First-principles data

compound  symmetry  case  experimental value  theory  theoretical energy gap [eV]
Sc₂Ti₂O₇  C2/m  -  -  PBE0  6.11
B-tantalum(V) oxide  -  -  Ta2O5 (phase not stated): band gap 4.2 eV (300 K)  PBE0@PBE  5.70
CuCrTe₂  P4̄m2  +1% [100] uniaxial strain  -  DFT-PBEsol  0.00
Pb₃Ge₂Se₅  R3̄m  under 1 GPa  Pb0.6Ge0.4Se (alloy, Fm-3m) at ambient pressure: band gap 0.4 eV (295 K, optical absorption edge)  DFT-PBEsol  0.00
Zn₃GaPAs₂  P6̄m2  -  -  DFT-PBEsol  0.00
yttrium trifluoride  R3̄c  -  -  DFT-HSE06  9.28
Sb₃Al₃P₅As  Pmm2  with the lattice vectors of Ga₃Al₃P₅As  -  DFT-r2SCAN  0.00
delafossite copper(I) aluminate  R3̄m  (0001) biaxial strain, ε = +2.4%  -  PBEsol0  4.03
SiGeO4  Cmmm  -  -  GW (G0W0@PBE)  5.02
Cs₃P  Fm3̄m  under 2 GPa  -  DFT-HSE06  1.09
ScAlN₂  P3m1  under 5 GPa  -  GW (G0W0@PBEsol)  4.51
WMoSe₂Te₂  Cm  +2.4% [010] uniaxial strain  -  HSE06@PBE  1.19